First-principles data

[r2SCAN meta-GGA] TiNb2MoCo8 [P-4m2], +1% biaxial strain in the (100) plane (remark: doubtful): magnetic moment per atom = 1.10 Bohr magnetons per atom
[GGA-PBE] Fe2PtPdNi2 [P2/m], +2.25% shear strain between [001] and [010]: magnetic moment per atom = 1.28 Bohr magnetons per atom
[r2SCAN meta-GGA] Ni3LiNa2O6 [P-1, triclinic], under biaxial strain of -4.5% in the (010) plane, other dimensions fixed: magnetic moment per atom = 0.25 Bohr magnetons per atom
[GGA-PBEsol] ordered CoGe0.5Si0.5 [Pmn21, orthorhombic]: magnetic moment per atom = 0.14 Bohr magnetons per atom
[GGA-PBE] NiCuF4 [Cmmm, orthorhombic], -1.5% [100] uniaxial strain (remark: doubtful): magnetic moment per atom = 0.17 Bohr magnetons per atom
[GGA-PBE] Ag2CoO2 [R-3m]: magnetic moment per atom = 0.04 Bohr magnetons per atom
[DFT-LDA] WVS3Se [P3m1, trigonal], fixed NbWS3Se cell: magnetic moment per atom = 0.12 Bohr magnetons per atom
[PBE+U] MnLiAsO4 [I-4, tetragonal], +1.6% [001] uniaxial strain: magnetic moment per atom = 0.71 Bohr magnetons per atom
[r2SCAN meta-GGA] Mn2OSe [R-3m, rhombohedral]: magnetic moment per atom = 2.33 Bohr magnetons per atom
[RPBE] Mo3FeN4 [P2/m], -1.5% uniaxial strain along [010]: magnetic moment per atom = 0.38 Bohr magnetons per atom
[PBE0] KNaFeF4 [I4mm], at 12 GPa: magnetic moment per atom = 0.00 Bohr magnetons per atom
[AM05] NbRuO4 [Cmmm, orthorhombic]: magnetic moment per atom = 0.15 Bohr magnetons per atom
[r2SCAN meta-GGA] TiOF [R-3m, rhombohedral]: magnetic moment per atom = 0.33 Bohr magnetons per atom
[r2SCAN meta-GGA] Ni2SrBa2O5 [Immm, orthorhombic]: magnetic moment per atom = 0.00 Bohr magnetons per atom
[GGA-PBE] AgNiMn2 [P4/mmm, tetragonal]: magnetic moment per atom = 2.11 Bohr magnetons per atom
[GGA-PBE] PtNi [P3m1, trigonal], under biaxial strain of +1.6% in the (11-20) plane, other dimensions fixed: magnetic moment per atom = 0.50 Bohr magnetons per atom; vs measured: unstrained Ni0.5Pt0.5 (alloy, Fm-3m): saturation moment per atom = 0.22 μB (average moment per atom)